Calculated properties

r²SCAN gives Ba₄Ta₂O₉ (space group P321) a shear modulus G of 35 GPa and a Young's modulus E of 92 GPa.
r²SCAN gives the (100) tetragonal lutetium digermanate surface an E_surf of 1.64 J/m².
DD-r2SCANH with spin-orbit coupling gives WMoAs₄Te₄ (space group Pmma) a minimum direct energy gap less the fundamental gap with the dielectric-dependent hybrid DD-r²SCANH of 0.33 eV.
r²SCAN gives the (100) Ba₄Nd₂Cu₅TaO₁₄ surface (space group P4/mbm) (remark: 4f levels left out) an ionization potential (IP) of 4.91 eV.
r²SCAN predicts that a dilute Cu solute in Zr5CN4 (space group R-3m) has a copper heat of solution of 1.68 eV, an enthalpy of dissolution per Cu atom at saturation of 1.68 eV and a volume change per Cu solute atom of -1.2 Å3.
r2SCAN+rVV10 predicts that Ba4GeTe2 (space group I-42d) has a calculated band gap of 0.75 eV.
r²SCAN predicts that the (403̄) Fe₃Al₄ surface (space group C2/m) has a work function φ of 4.51 eV.
r2SCAN+U predicts that Ba2Pt2O5 (space group P21/m) has a B0 of 68 GPa.
GGA-PBEsol gives Ac₄₉Ru (space group R3̄m) a volume per atom of 41.2 Å³ per atom.
r2SCAN+rVV10 gives YCd2AsSe2 (space group P-3m1) a magnetization M of 0.00 μ_B/atom.
r2SCAN+rVV10 gives CdBe₃S₄ (space group P2₁) a calculated band gap of 3.76 eV.
r²SCAN predicts that TiVP4 (space group Cm) has a formation enthalpy of -0.67 eV atom⁻¹.
HSE gives GaAlO3 (space group P21/m) a calculated band gap of 4.93 eV. In the lab, GaAlO3 (alloy, R-3c) shows a band gap of 6.45 eV (film, XPS energy-loss onset).
r²SCAN gives the (10-1) surface of AgCr2F7 (space group P-1) an adsorption energy of H₂O calculated with this run's functional of -1.98 eV.
r²SCAN predicts that Sm2Te3O12 (space group P-3m1) has a formation enthalpy of -1.86 eV atom⁻¹.
r²SCAN predicts that Pb₂ZnSi₂O₇ (space group C2/c) has a theoretical density of 6.39 g cm⁻³ and an E_coh of 5.28 eV atom⁻¹.
r2SCAN+rVV10 gives Ba4LaAsS4 (space group I4/m) a volume per atom of 32.0 Å³ per atom.
r2SCAN+rVV10 gives the (0001) NaAcTe₂ surface (space group R3̄m) an E_surf of 0.38 J/m².
band alignment in G0W0 (on r2SCAN's bands) gives the (010) PbTiO₄ surface (space group P2/c) (remark: about 0.4 eV more on a face of like energy) a G0W0 ionization potential of the most stable surface of 7.89 eV and an E_vac − E_CBM (G_0W_0) of 4.92 eV.
r²SCAN gives the (103) Ca₄LaPd₃ surface (space group I4/mcm) an E_surf of 0.70 J/m².
r2SCAN+rVV10 gives the (32̄1̄2) Cs₂SnGeBr₆ surface (space group R3) (remark: perhaps lowered by a distortion) an E_surf of 0.23 J/m².
r²SCAN predicts that Mg₃₁Pd₂Zr₁₅O₆₄ (space group Pm) has a theoretical density of 3.87 g cm⁻³, an energy relative to competing phases of 120 meV/atom and an E_coh of 5.99 eV atom⁻¹.
r²SCAN predicts that Ni2BiSb (space group P-6m2) has a theoretical density of 10.23 g cm⁻³, an E_coh of 3.64 eV atom⁻¹ and a D(EF) of 0.52 per eV per atom.
r²SCAN predicts that SrRu₂Ge₂ (space group I4/mmm) has a B0 of 83 GPa.